Simulation summary

Tl2SnS3 (thallium tin sulfide) in C2/m
functional: HSE06, corrected for spin-orbit coupling
formation energy: -0.4 eV per atom

B1 rubidium fluoride
functional: PET-OMAD, harmonic, on a structure that the potential relaxed and DFT didn't
remark: without LO-TO splitting
highest Γ-point phonon frequency: 147 cm^-1
experiment: highest zone-centre phonon 156 cm⁻¹ (far-infrared reflection)

K2S in Fm-3m
functional: PET-MAD (a learned potential that was trained on r²SCAN), at its own relaxed structure and not DFT's
formation energy: -1.3 eV per atom
experiment: formation enthalpy -380.7 kJ/mol (298 K)

Li2WO4 (lithium tungstate) in R-3
functional: vdW-DF-cx
formation energy: -2.3 eV per atom
experiment: formation enthalpy -1603.7 kJ/mol (hexagonal, 298 K)

In4Te3 (tetraindium tritelluride) in Pnnm
functional: SCAN
computed bandgap energy: 0.3 eV
experiment: band gap 0.48 eV

CsLu7S11 (cesium lutetium sulfide) in Cmce
functional: r²SCAN+D4
cell parameter a: 15.204 Å
unit-cell parameter b: 13.318 Å
c lattice constant: 18.734 Å
experiment: a = 15.228, b = 13.357, c = 18.777 Å (293 K, diffraction, on the paper's own axes)

O'3-NaNiO2 in C2/m
functional: DFT (r2SCAN)
site-resolved spin magnetic moment of Ni: 0.83 μB
experiment: ordered moment 1 μB (monoclinic Jahn-Teller distorted layered structure, powder, for Ni, neutron diffraction)

CsTbCdSe3 (cesium terbium cadmium selenide) in Cmcm
functional: optB88-vdW
formation energy: -1.4 eV per atom